Calculated properties

DFT-r2SCAN run on VSe2 (P42/mnm) (remark: doubtful: it relaxed to a cell whose proportions differ from the given one's by over 8%) finished: volume per atom = 21.5 A^3/atom
rVV10 run on C3Br3N3 (C2/c) finished: volume per atom = 18.4 A^3/atom
MS-PBEl run on AlB2-type zirconium boride (P6/mmm, No. 191), uniaxial strain ∥ [0001]: +1% finished: volume per atom = 10.3 A^3/atom [experiment: unstrained ZrB2 (P6/mmm): volume = 10.18 Å³/atom (diffraction)]
DFT-r2SCAN run on Sc2Si3 (Immm, No. 71) finished: volume per atom = 16.9 A^3/atom
SevenNet-l3i5+D3(BJ) (machine-learned potential) run on K3TeO3F3 (R3, No. 146), (0001)-plane biaxial strain: +3% finished: volume per atom = 17.8 A^3/atom
EAM (force field) run on Pd4Ag (R-3m, No. 166), uniaxial strain ∥ [11-20]: -1% finished: volume per atom = 15.1 A^3/atom
DFT-PBEsol run on Ag2CuSnS4 (I-42m, No. 121) finished: volume per atom = 21.5 A^3/atom
DFT-PBEsol run on AlMn (P4/mmm, No. 123), (001)-plane biaxial strain: -1.2% (remark: not the ground state) finished: volume per atom = 12.3 A^3/atom